formula; symmetry; case; experimental value; method; remark; calculated direct band gap [eV]
ZrSiC2; R3m; -; -; PBEsol0; -; 2.168
CdPb3SeTe3; R3m; -; -; AM05; -; 0.675
YIn2AlN4; I-4; lattice fixed to that of ScIn2AlN4; -; HSE06; -; 2.920
Ba2ZrTiO6; Fm-3m; -; -; HSE06; -; 3.871
Cu2TeF6; P-31m; -; -; DD-RSH-CAM; -; 4.833
ZnMoO4; I41/a; under an applied pressure of 8 GPa; ZnMoO4 (P2/c) at ambient pressure: band gap 3.17 eV (powder, diffuse reflectance); PBEsol+U; doubtful: it relaxed to a cell whose proportions differ from the given one's by over 8%; 1.660
CaY2O4; Cmcm; -; -; HSE06; -; 4.849
HgGa2S2Se2; C2; under an applied pressure of 3 GPa; -; PBEsol+D3; -; 1.460